Simulation summary

Crystal & Symmetry & Case & Theory & Theoretical band gap [eV] & experiment \\
\hline
Nb₃Mo₂Ru(010) slab & Cmmm & 13.5 Å film & r2SCAN & 0.0 & - \\
MoRu₄Co(112̄0) slab & P6̄m2 & 4.0 Å film & HSE06 & 0.0 & - \\
LaI₃ & Cmcm & isolated sheet, 1 layer & r²SCAN+D4 & 2.6 & bulk LaI3 (Cmcm): band gap = 3.3 eV \\
BaSr₂CaSb₂O(100) slab & I4mm & 4.9 Å film & HSE06 & 1.2 & - \\
Cd2SnSe4 & Fmm2 & - & HSE06 & 2.1 & - \\
Ti2VSn & P4/mmm & (110) surface, 9.3 Å film & r2SCAN & 0.0 & - \\
CaPdCuGa(112̄0) slab & R3m & 12.8 Å film & r²SCAN+SOC & 0.0 & - \\
Pt₈Ga & I4/mmm & - & r2SCAN & 0.0 & - \\